Simulation summary

We ran PET-OMAD-S (machine-learned potential) on Y$_2$Sc$_2$InN$_5$ [R3m, rhombohedral] and found that its ΔH$_f$ is -1.52 eV atom⁻¹.
When MoVC$_2$ [P$\bar{3}$m1, trigonal] is calculated with DFT-PBEsol, the ΔH$_f$ is -0.14 eV atom⁻¹.
When PtCu [Pm$\bar{3}$m, cubic] is calculated with DFT-PBEsol, the ΔH$_f$ is -0.08 eV atom⁻¹.
When Ga$_2$GeSiO$_7$ [Cm, monoclinic] is calculated with DFT-PBE, the ΔH$_f$ is -1.97 eV atom⁻¹.
When ZrTiO$_4$ (zirconium titanate) [Pmc2$_1$, orthorhombic] is calculated with DFT-PBE, the ΔH$_f$ is -3.17 eV atom⁻¹. Experiment gives ZrTiO4 (alloy, Pbcn) a formation enthalpy of -2024 kJ/mol (298.15 K, oxide-melt solution calorimetry).
When K$_3$DyV$_2$O$_8$ [P$\bar{3}$m1, trigonal] is calculated with PBE+U, the ΔH$_f$ is -2.74 eV atom⁻¹.
When SnAl$_2$ [Pnnm, orthorhombic] is calculated with vdW-DF (remark: doubtful: it relaxed to a cell whose proportions differ from the given one's by over 8%), the ΔH$_f$ is 0.24 eV atom⁻¹.
We ran PET-OMAD-S (machine-learned potential) on ZrWC$_2$ [R$\bar{3}$m, rhombohedral] and found that its ΔH$_f$ is -0.50 eV atom⁻¹.
When B11 TiCu is calculated with DFT-PBEsol (remark: doubtful: it includes the strain energy of another functional's geometry), the ΔH$_f$ is -0.14 eV atom⁻¹. In the lab, it shows a formation enthalpy of -22.2 kJ/mol (powder, calorimetry).
We ran SevenNet-l3i5 (machine-learned potential) on ScBi$_2$AlO$_6$ [R3, rhombohedral] and found that its ΔH$_f$ is -2.22 eV atom⁻¹.
We ran DFT-r2SCAN on CrVS$_4$ [P$\bar{6}$m2, hexagonal] (remark: doubtful: it includes the strain energy of another functional's geometry) and found that its ΔH$_f$ is -0.81 eV atom⁻¹.
When In$_4$Te$_5$O [Cm, monoclinic] is calculated with PBE+D3(BJ) (remark: doubtful: it includes the strain energy of another functional's geometry), the ΔH$_f$ is -0.35 eV atom⁻¹.
When Mn2STe [P3m1] is calculated with DFT-PBEsol (remark: not the ground state), the ΔH$_f$ is -0.03 eV atom⁻¹.
When Pb$_5$HgS$_6$ [P$\bar{6}$m2, hexagonal] is calculated with DFT-PBEsol, the ΔH$_f$ is -0.38 eV atom⁻¹.
When AgAuCl$_2$ [R$\bar{3}$m, rhombohedral] is calculated with DFT-PBE, the ΔH$_f$ is -0.11 eV atom⁻¹.
We ran DFT (LDA) on Sb$_3$B$_5$N$_8$ [P3m1, trigonal] (remark: doubtful: it includes the strain energy of another functional's geometry) and found that its ΔH$_f$ is -0.01 eV atom⁻¹.